Calculated properties

Task: estimate the PBEsol result for ThPdSi [P63mc].
Answer: volume 20.6 Å³/atom

Q: What does r2SCAN give for SrNi2Ga5 [Immm]?
A: The volume is 17.2 Å³/atom.

In experiments on PtSe2 (P-3m1), the volume is 20.18 Å³/atom (diffraction).
Task: estimate the optB86b-vdW result for 1T-PtSe2.
Answer: volume 20.6 Å³/atom

Task: estimate the r²SCAN+U+rVV10 result for PdV2O6 [C2/c].
Answer: volume 13.6 Å³/atom